HfS (I41md)
functional: r²SCAN shifted to the HSE06 gap
refractive index at 589 nm (E ⊥ c): 3.36
RI at 589 nm (along c): 3.75

Nb2OTe4Cl10 (P-1)
functional: r²SCAN+rVV10 shifted to the HSE06 gap
refractive index n at 26° from [010] (λ = 589 nm): 1.92
refractive index at 589 nm in a direction 37° from the a axis: 2.46
n(589 nm) at 46° from c: 2.50

Na2AgPaTe4 (P2/m)
functional: r²SCAN+rVV10 shifted to the HSE06 gap
refractive index at 589 nm for light polarized along a: 2.69
refractive index nb at 589 nm: 2.79
RI (λ = 589 nm, ⊥ ab plane): 3.05

Gd3NpO4Br4 (Amm2)
functional: r²SCAN+rVV10 shifted to the HSE06 gap
refractive index at 589 nm for light polarized along a: 2.10
refractive index nb at 589 nm: 2.11
RI at 589 nm (along c): 2.01

C22H14Cl2O (Pc)
functional: r²SCAN+rVV10 shifted to the HSE06 gap
refractive index at 589 nm in a direction 14° from the a axis: 1.82
refractive index nb at 589 nm: 2.14
n(589 nm) at 19° from c: 2.14

RbS2AtO8 (C2/m)
functional: r²SCAN shifted to the HSE06 gap
refractive index at 589 nm for light polarized almost perpendicular to the bc plane: 1.55
refractive index nb at 589 nm: 1.82
n(589 nm) at 5° from c: 1.86

C22H28N6O8Zn (P-1)
functional: r²SCAN+rVV10 shifted to the HSE06 gap
refractive index n at 13° from [010] (λ = 589 nm): 1.55
refractive index at 589 nm in a direction 41° from the a axis: 1.87
n(589 nm) at 22° from c: 2.06

C14H18N12NiO8 (P-1)
functional: r²SCAN+rVV10 shifted to the HSE06 gap
refractive index at 589 nm in a direction 28° from the a axis: 1.52
n(589 nm) at 24° from c: 1.75
refractive index n at 30° from [010] (λ = 589 nm): 1.92

Mg14NiMnO16 (P4/mmm)
functional: r²SCAN+U shifted to the HSE06 gap
refractive index at 589 nm (E ⊥ c): 1.74
RI at 589 nm (along c): 1.76

InIrF6 (C2/m)
functional: r²SCAN+rVV10 shifted to the HSE06 gap
refractive index nb at 589 nm: 1.62
refractive index at 589 nm in a direction 37° from the a axis: 1.68
n(589 nm) at 49° from c: 1.78

CuPt-type In0.5Ga0.5P
functional: r²SCAN shifted to the HSE06 gap
refractive index at 589 nm (E ⊥ c): 3.34
RI at 589 nm (along c): 3.39

Ca8In2SiN4 (Ibam)
functional: r²SCAN shifted to the HSE06 gap
refractive index at 589 nm for light polarized along a: 2.61
refractive index nb at 589 nm: 3.16
RI at 589 nm (along c): 2.46

Cs2ZnP2Se6 (P-1)
functional: r²SCAN+rVV10 shifted to the HSE06 gap
refractive index at 589 nm in a direction 51° from the a axis: 2.32
refractive index n at 30° from [010] (λ = 589 nm): 2.40
n(589 nm) at 4° from c: 2.56

Rb3SmSc2Te6 (C2/m)
functional: r²SCAN+rVV10 shifted to the HSE06 gap
RI (λ = 589 nm, ⊥ ab plane): 2.65
refractive index nb at 589 nm: 3.08
refractive index at 589 nm for light polarized along a: 3.08

Ba2PdH6 (Cmce)
functional: r²SCAN shifted to the HSE06 gap
refractive index at 589 nm for light polarized along a: 2.26
refractive index nb at 589 nm: 2.89
RI at 589 nm (along c): 2.89

RbKSiTeS2 (C2/m)
functional: r²SCAN+rVV10 shifted to the HSE06 gap
refractive index nb at 589 nm: 1.95
n(589 nm) at 23° from c: 2.06
refractive index at 589 nm in a direction 15° from the a axis: 2.19

MgCdSnO4 (Imma)
functional: r²SCAN shifted to the HSE06 gap
refractive index at 589 nm for light polarized along a: 1.90
refractive index nb at 589 nm: 1.96
RI at 589 nm (along c): 1.95

CsMnSe2 (C2/c)
functional: r²SCAN+rVV10 shifted to the HSE06 gap
refractive index at 589 nm normal to the bc plane: 1.97
index of refraction at 589 nm for light polarized almost perpendicular to the ac-plane: 2.71
n(589 nm) at 6° from c: 2.94

Rb2TcIBr5 (I4mm)
functional: r²SCAN+rVV10 shifted to the HSE06 gap
refractive index at 589 nm (E ⊥ c): 2.27
RI at 589 nm (along c): 2.41

ordered Ga1.5Al0.5O3 (R-3)
functional: r²SCAN shifted to the HSE06 gap
refractive index at 589 nm (E ⊥ c): 1.89
RI at 589 nm (along c): 1.87

Y2ZnMnO6 (P21/c)
functional: r²SCAN+U shifted to the HSE06 gap
n(589 nm) at 15° from c: 2.27
refractive index at 589 nm in a direction 20° from the a axis: 2.30
refractive index nb at 589 nm: 2.32

Rb2SiTe2Se (C2/m)
functional: r²SCAN+rVV10 shifted to the HSE06 gap
refractive index nb at 589 nm: 2.09
n(589 nm) at 62° from c: 2.30
refractive index at 589 nm in a direction 26° from the a axis: 2.40

FeV3O8 (C2)
functional: r²SCAN+U shifted to the HSE06 gap
n(589 nm) at 32° from c: 1.90
refractive index nb at 589 nm: 1.66
refractive index at 589 nm in a direction 31° from the a axis: 1.87

Sc2Cl3 (scandium sesquichloride) (C2/m)
functional: r²SCAN+rVV10 shifted to the HSE06 gap
refractive index at 589 nm nearly normal to the ab plane: 1.50
refractive index nb at 589 nm: 1.91
refractive index at 589 nm in a direction 6° from the a axis: 1.84

ZnIn2S4 (zinc thioindate) (I-42m)
functional: r²SCAN shifted to the HSE06 gap
refractive index at 589 nm (E ⊥ c): 2.46
RI at 589 nm (along c): 2.50
expt.: ZnIn2S4 (R3m): refractive index = 2.5 (single crystal, at 480 nm, interference fringes at 10 micrometre wavelength)

Hf2ZrNi4Bi2Sb2 (I-42m)
functional: r²SCAN shifted to the HSE06 gap
refractive index at 589 nm (E ⊥ c): 5.10
RI at 589 nm (along c): 4.90

Dy3CuGeSe7 (P63)
functional: r²SCAN shifted to the HSE06 gap
refractive index at 589 nm (E ⊥ c): 3.15
RI at 589 nm (along c): 3.06

SiS2 (silicon(IV) sulfide) (Pna21)
functional: r²SCAN shifted to the HSE06 gap
refractive index at 589 nm for light polarized along a: 2.34
refractive index nb at 589 nm: 2.36
RI at 589 nm (along c): 2.35

KLaSe4 (P4/nbm)
functional: r²SCAN+rVV10 shifted to the HSE06 gap
refractive index at 589 nm (E ⊥ c): 2.99
RI at 589 nm (along c): 2.33

C18H34CoN4O14 (P-1)
functional: r²SCAN+rVV10 shifted to the HSE06 gap
refractive index at 589 nm in a direction 18° from the a axis: 1.47
n(589 nm) at 16° from c: 1.63
refractive index n at 11° from [010] (λ = 589 nm): 1.73

SrPtO3 (Cmcm)
functional: r²SCAN shifted to the HSE06 gap
refractive index at 589 nm for light polarized along a: 2.58
refractive index nb at 589 nm: 2.32
RI at 589 nm (along c): 2.68

CuSeO4 (cupric selenate) (C2221)
functional: r²SCAN shifted to the HSE06 gap
refractive index at 589 nm for light polarized along a: 1.76
refractive index nb at 589 nm: 1.85
RI at 589 nm (along c): 1.81